Ta2Nb2W7Mo (P3m1), Ti substituting for Nb (14-fold site), 1 in 6 / HSE (remark: doubtful) / average DOS within approximately ±0.4 eV of the Fermi level 0.422 states/eV per atom
NiSrGe3 (I4mm), V_Sr^0, 25-atom cell / r²SCAN+SOC / average DOS within approximately ±0.4 eV of the Fermi level 0.363 states/eV per atom
Mg2Ga (P31c), Si substituting for Ga (9-fold site), 1 in 18 / r²SCAN (remark: doubtful: the cells may differ in a second way, such as a distortion that only some of them made, so their differences needn't come from the stated change) / substitutional energy 0.33 eV
half-Heusler IrHfSb, Nb_Hf, 1 in 16 / r²SCAN / M_tot per cell 0.926 μ_B / largest local spin magnetic moment μ_spin 0.605 μ_B
Mo4C3(11-20) surface (R3m), 4.5 Å film / HSE12 / E_vac − E_F 4.09 eV
NpAs2 (P4/nmm) / PET-OMat-S (machine-learned potential) / V/N 21.1 Å3/atom [experiment: volume 20.95 Å³/atom (diffraction)]
Co3Ru2, thin (001)-oriented layer, about 13 Å thick ({110} on the underlying cubic axes), with Ir for the outermost Ru / GGA-PBEsol / net spin moment 0.99 μB per atom
L12 Pd3Fe, Mo_Fe, 1 in 8 / MS-PBEl (remark: doubtful) / M_tot per cell 32.78 μ_B
In2Zn (Fm-3m), Sn_In, 1 in 16 / optPBE-vdW (remark: doubtful) / average DOS within approximately ±0.4 eV of the Fermi level 0.330 states/eV per atom
HfSe3 (P21/m), Mg_Hf, 12.5% Mg / rVV10 / average DOS within approximately ±0.4 eV of the Fermi level 0.317 states/eV per atom
GaCu2AuS4 (I-42m) / HSE / average DOS within approximately ±0.4 eV of the Fermi level 0.465 states/eV per atom
BiInCsH (P3m1) / PET-MAD-S 1.6 (machine-learned potential) / enthalpy of formation -0.37 eV atom⁻¹
A15 V3Ge (Pm-3n), Re substituting for Ge, 1 in 8 / r²SCAN+SOC / average DOS within approximately ±0.4 eV of the Fermi level 1.059 states/eV per atom
half-Heusler PbAuHo / GGA-PBEsol / average DOS within approximately ±0.2 eV of the Fermi level 2.651 states/eV per atom / average v_F 0.784 10⁵ m/s / spin polarization ratio near the Fermi energy -86.79 % / largest local spin magnetic moment μ_spin 3.581 μ_B
Zn2Cd2S3Te (Pm), Al_Zn (next to 3 S and 1 Te), 1 in 8 / HSE / theoretical largest spacing between adjacent energy levels near the Fermi level 1.488 eV / theoretical E_gap (HOMO-LUMO) 0.000 eV
CaK2Br4(100) surface (C2/m), 6.1 Å film / GGA-PBEsol / surface energy σ 0.16 J/m^2
Al3ZnSc2 (Pmm2), Li_Zn, 25% Li / r²SCAN+rVV10 / average DOS within approximately ±0.4 eV of the Fermi level 0.503 states/eV per atom
GaNaGeS4 (I-4), Al_Ge, 1 in 4 / r²SCAN / M_tot per cell 0.974 μ_B / largest local spin magnetic moment μ_spin 0.114 μ_B
RuB, thin (10-10)-oriented layer, about 12 Å thick, with C for the outermost B / GGA-PBEsol / E_vac − E_F 5.09 eV
Ag4Pd5Pt (P4/mmm), Pt_Ag^0 (site 2 of 2), 40-atom cell / r²SCAN / average DOS within approximately ±0.4 eV of the Fermi level 0.810 states/eV per atom
V2TaN(010) surface (C2/m), 4.4 Å film / r²SCAN / E_vac − E_F 4.21 eV
Y4Sc3InN8 (Imm2), Sr substituting for Y (site 2 of 4), 1 in 8 / B3LYP (remark: doubtful) / M_tot per cell 0.250 μ_B / largest local spin magnetic moment μ_spin 0.097 μ_B
Hg4CdS2Se3(100) surface (Imm2), 6.4 Å film / LDA (remark: doubtful: it includes the strain energy of another functional's geometry) / surface energy σ 0.37 J/m^2
PdLiH(110) surface (P4/mmm), 21.4 Å film / GGA-PBEsol / surface energy σ 1.12 J/m^2
KNaHg2Br6 (R-3), (11-20) surface, 10.7 Å film / r²SCAN / theoretical E_g (direct) 2.969 eV
ZnPdMgSr (R3m) / LDA / average DOS within approximately ±0.4 eV of the Fermi level 0.491 states/eV per atom
AlAgGeS4 (I-4), V_Ge^0, 35-atom cell, from the pure elements / r²SCAN / E_form 3.44 eV
Sn2NiMg (Cmmm), Pd_Ni, 1 in 9 / r²SCAN / unit-cell edge length a 4.609 Å / lattice parameter b 11.96 Å / c-axis length 3.096 Å / ⟨d_NN⟩ (dopant site, 10-fold coordination) 2.798 Å / lattice volume change on a per-atom basis 0.833 %
W3NbSe6Te2 (Pm), Ta_W (site 1 of 3), 1 in 6 / optB88-vdW / average DOS within approximately ±0.4 eV of the Fermi level 0.458 states/eV per atom
NbZr3Te8 (R-3m) / r²SCAN+D3(BJ) / average DOS within approximately ±0.4 eV of the Fermi level 0.416 states/eV per atom
Pd5Ag2 (C2/c), (001) surface, 10.7 Å film / HISS / E_vac − E_F 4.70 eV
orthorhombic CaF2 / LDA / theoretical largest spacing between adjacent energy levels near the Fermi level 7.308 eV / theoretical E_gap (HOMO-LUMO) 7.308 eV [experiment: CaF2 (Fm-3m): band gap 12.5 eV]